KCuC2 [P42/mmc] | r2SCAN shifted to the HSE06 gap | refractive index extrapolated to infinite wavelength 1.91 | clamped-ion dielectric permittivity ε(∞) 3.64 | 589 nm refractive index 2.04 | birefringence Δn at long wavelengths 0.328 | birefringence Δn at 589 nm 0.423 | Abbe no. 8.1
CsB3O3F2(OH)2 [P21/c] | DFT (r2SCAN) | average Cs Bader charge 0.94 e | average H Bader charge 0.64 e | average B Bader charge 2.44 e | average O Bader charge -1.56 e | average F Bader charge -0.87 e
RbYP2O7 [P21/c] | DFT (r2SCAN) | atomic volume 16.2 Å³ per atom [experiment: volume 15.96 Å³/atom (293 K, diffraction)]
Sc₄BiSbTe₂ [P2/m, monoclinic] | r2SCAN+rVV10 | calculated energy gap including spin-orbit interaction 0.00 eV
Na2DyHoTe4 [P2/m] | r2SCAN+rVV10 | hole effective mass along the a axis 0.37 m_0 | hole effective mass along the b axis 0.38 m_0 | out-of-plane hole effective mass (⊥ ab) 2.4 m_0
W₃B [Cmcm, orthorhombic] | DFT (r2SCAN) | elastic constant C44 129 GPa | elastic constant C55 212 GPa | elastic constant C66 166 GPa
Ba₃Sr₄(BO₃)₃F₅ [P6₃mc, hexagonal] | r2SCAN shifted to the HSE06 gap | ordinary-ray index of refraction at a wavelength of 589 nm 1.67 | refractive index for 589 nm light polarised parallel to the c-axis 1.70
NaCuNpBr₆ [P3̄1c, trigonal] | r2SCAN+U+rVV10 | abs(C_Q) for Cu 1.41 MHz | position of the highest-frequency peak in the copper NQR spectrum 0.707 MHz | bromine electric field gradient (V_zz) -12.1 ×10²¹ V/m² | η of the EFG at Br 0.38 | abs(C_Q) for Br 90.2 MHz | position of the highest-frequency peak in the bromine NQR spectrum 46.1 MHz
Ti₂PdCu₂Zn₂ [R3̄m, rhombohedral] | DFT (r2SCAN) | (ρλ)_max (worst transport axis) 23.4 ×10⁻¹⁶ Ω m²
CrPSe₃S [C2/m, monoclinic] | hybrid DFT (HSE06) | calculated minimum direct band gap 1.29 eV
Ce₂Ru₂In₃ [Pnma, orthorhombic] | DFT (r2SCAN) | d_NN(Ce–Ru) 2.25 Å | d_NN(Ru–In) 2.79 Å | d_NN(Ce–In) 3.19 Å
BaAg2AlSe4 [I222] | r2SCAN+rVV10 (remark: metallic, and in good metals electrons carry most of the heat) | Pugh ratio (K/G) 2.50 | longitudinal wave velocity 3.63 km s⁻¹ | S-wave velocity V_S 1.85 km s⁻¹ | average speed of sound 2.08 km s⁻¹ | Debye characteristic temperature 210 K | κ_L,min 0.47 W m-1 K-1
La₅IrGe₂ [Pbam, orthorhombic] | DFT (r2SCAN) | (ρλ)_max (worst transport axis) 79.2 ×10⁻¹⁶ Ω m² | transport spin polarisation -9 %
Ba3PbBr8 [I4/mmm] | r2SCAN+rVV10 | average Ba Bader charge 1.58 e | average Pb Bader charge 1.29 e | average Br Bader charge -0.75 e
AuIn₅ [C2/m, monoclinic] | DFT (r2SCAN) | (ρλ)_max (worst transport axis) 13.3 ×10⁻¹⁶ Ω m²
RbNiRuCl₆ [P312, trigonal] | r2SCAN+U+rVV10 | DOS effective mass m_d* of the conduction band 13 m_0 | N_c at 300 K 1.2e+21 cm⁻³ | ΔE to next CB (same spin) 1.35 eV | hole eff. mass 13 m_0 | m*_DOS,h 10 m_0 | effective density of states for holes at T = 300 K 8.1e+20 cm⁻³
RbLiHgF₄ [P2₁/m, monoclinic] | r2SCAN shifted to the HSE06 gap | refractive index extrapolated to infinite wavelength 1.55 | clamped-ion dielectric permittivity ε(∞) 2.40 | 589 nm refractive index 1.57 | birefringence Δn at long wavelengths 0.025 | birefringence Δn at 589 nm 0.026 | Abbe no. 47
Sc₃Ga₃Al [C2/m, monoclinic] | DFT (r2SCAN) (remark: metallic, and in good metals electrons carry most of the heat) | Pugh ratio (K/G) 1.60 | longitudinal wave velocity 5.87 km s⁻¹ | S-wave velocity V_S 3.43 km s⁻¹ | average speed of sound 3.81 km s⁻¹ | Debye characteristic temperature 424 K | κ_L,min 0.99 W m-1 K-1
Pd4Au3Zn [I4/mmm] | DFT (r2SCAN) | elastic shear modulus 25.0 GPa | Young's modulus 71.3 GPa | Poisson's ratio 0.42 | crystallographic density D_x 14.3 g cm⁻³ | inverse volume compressibility 143 GPa | universal anisotropic index 28
Sr₁₆Cu₈O₂₃ [P1̄, triclinic] | DFT (r2SCAN) | spacing between the uppermost valence band and the next one of like spin 0.36 eV
SrH2 [P63/mmc] | DFT (r2SCAN) | E above hull 45 meV atom⁻¹ | cohesive energy 2.77 eV atom⁻¹ | crystallographic density D_x 3.58 g cm⁻³ [experiment: SrH2 (Pnma): cohesive energy 2.69 eV per atom; SrH2 (distorted PbCl2 type, Pnma): density 3.27 g/cm³]
KNO3 [R3m] | DFT (r2SCAN) | formation energy from the elements -1.06 eV atom⁻¹ [experiment: KNO3 (niter, Pnma): formation enthalpy -117.76 kcal/mol (298 K)]
Sr₂Au₄Zn₃In [P4̄m2, tetragonal] | DFT (r2SCAN) | orbital-resolved DOS at E_F for Sr 4d (eV⁻¹ per Sr atom) 0.52 | orbital-resolved DOS at E_F for Au 5d (eV⁻¹ per Au atom) 0.061 | orbital-resolved DOS at E_F for Zn 3d (eV⁻¹ per Zn atom) 0.005 | orbital-resolved DOS at E_F for In 5s (eV⁻¹ per In atom) 0.043 | orbital-resolved DOS at E_F for In 5p (eV⁻¹ per In atom) 0.79
Na₄SmTm₃Te₈ [R3̄m, rhombohedral] | hybrid DFT (HSE06) (remark: 4f levels left out) | calculated bandgap 1.78 eV
La6RuPt3 [P21/c] | DFT (r2SCAN) | number of electrons in occupied 5d states per La atom 2.0 | band center ε_5d − E_F of occupied La states -2.17 eV | number of electrons in occupied 4f states per La atom 0.2 | band center ε_4f − E_F of occupied La states -2.23 eV | number of electrons in occupied 4d states per Ru atom 7.4 | band center ε_4d − E_F of occupied Ru states -2.10 eV
ZrRh₆Zn₅ [Cmmm, orthorhombic] | DFT (r2SCAN) | number of electrons in occupied 4d states per Zr atom 3.0 | band center ε_4d − E_F of occupied Zr states -3.09 eV | number of electrons in occupied 4d states per Rh atom 8.6 | band center ε_4d − E_F of occupied Rh states -2.20 eV | number of electrons in occupied 3d states per Zn atom 10 | band center ε_3d − E_F of occupied Zn states -6.85 eV
TaPt₆Zn [P4/mmm, tetragonal] | DFT (r2SCAN) | unscreened Drude plasma energy 3.46 eV | minimum unscreened plasma energy over polarizations 3.40 eV | opaque-surface solar absorptance α_sol 40 % | daylight transmittance of a 10 nm film 12 % | width of the photon-energy range with hyperbolic dispersion 0.00 eV | avg. Im ε_inter for λ from 800 to 2500 nm 33
ordered TiNiCuIn₀.₅Ga₀.₅ [P4̄m2, tetragonal] | DFT (r2SCAN) | number of electrons in occupied 5s states per In atom 1.2 | band center ε_5s − E_F of occupied In states -6.89 eV | number of electrons in occupied 5p states per In atom 2.9 | band center ε_5p − E_F of occupied In states -3.34 eV | number of electrons in occupied 4s states per Ga atom 1.2 | band center ε_4s − E_F of occupied Ga states -7.53 eV
Li2AgTiF8 [Cmmm] | DFT (r2SCAN) | E above hull 47 meV atom⁻¹ | cohesive energy 4.39 eV atom⁻¹ | crystallographic density D_x 3.79 g cm⁻³
VCo₆Ga₅ [Cmmm, orthorhombic] | DFT (r2SCAN) | logarithmic volume derivative of the magnetic moment 2.15 | inverse volume compressibility 184 GPa
fluorite CdF2 [Fm-3m] | DFT (r2SCAN) | elastic constant C11 191 GPa | elastic constant C12 74.1 GPa | elastic constant C44 23.9 GPa [experiment: C11 184 GPa (cubic), C12 66.74 GPa (fluorite, single crystal, 300 K, ultrasonic), C44 21.8 GPa (cubic)]
YMgZr [Pmmn] | DFT (r2SCAN) | (ρλ)_max (worst transport axis) 39.9 ×10⁻¹⁶ Ω m²